crystal; space group; experiment; functional; calculated band gap [eV]
YBiCr2O8; F222; -; DFT-HSE06; 1.7
rhombohedral CaTiMo(PO4)3; #161; -; r2SCAN+U; 1.3
tetragonal CaNiIrGe2; #119; -; DFT-r2SCAN; 0.0
Tl6UO6; R-3; -; DFT-HSE06; 2.7
hexagonal HfCuSn; #186; -; DFT-r2SCAN; 0.0
SrGa2I4; C2/m; -; DFT-HSE06; 3.0
LiPaIr; P4/nmm; -; DFT-r2SCAN; 0.0
tetragonal S4N2; #102; -; DFT-HSE06; 2.1
Rh3PtB; C2/m; -; DFT-HSE06; 0.0
Fe4Ni4Rh5; I4/m; -; DFT-r2SCAN; 0.0
orthorhombic C7H8S3; #19; -; DFT-HSE06; 4.4
monoclinic C13H7F6N5; #15; -; r2SCAN+rVV10; 3.4
Li3FeIrO5; P-1; -; DFT-HSE06; 1.6
TlSeS; C2; -; DFT-HSE06; 1.4
CsHgAsCl6; P312; -; DFT-HSE06; 3.8
monoclinic Pt3BiSbSe2; #12; -; DFT-r2SCAN; 0.0
Bi6SeO12; R-3; -; GW (G0W0@r2SCAN); 3.3
tetragonal Sc4RuRh; #123; -; DFT-r2SCAN; 0.0
monoclinic ordered Ga0.25Al0.75N; #8; Ga0.25Al0.75N (alloy, wurtzite, P63mc): band gap 5.25 eV (film, 300 K, deep-UV photoluminescence); DFT-HSE06; 4.9
rhombohedral Na3Sc3PuS8; #166; -; DFT-HSE06; 2.0
MnTi(BO3)2; R-3; -; DFT-HSE06; 3.4
orthorhombic Ba(NH3)(BH4)2; #62; -; DFT-HSE06; 7.3
Cs2HgCl2F2; I4/mmm; -; DFT-HSE06; 3.7
cubic ordered Ba0.5Sr0.5Pt2; #216; -; DFT-r2SCAN; 0.0
C6H6CeNO8S; P-1; -; DFT-HSE06; 2.8
rhombohedral Pb2HgNpO6; #146; -; DFT-HSE06; 2.7
rhombohedral LiLu(CO3)2; #148; -; DFT-HSE06; 6.6
rhombohedral CaY2Au4In; #166; -; DFT-r2SCAN; 0.0
monoclinic K2PtRh2O6; #12; -; DFT-HSE06; 3.2
cubic AgZnMn4Se8; #216; -; DFT-HSE06; 0.0
tetragonal Sr2AuZn3Ge4; #115; -; DFT-r2SCAN; 0.0
Ag3SF6; Cmc21; -; DFT-HSE06; 0.0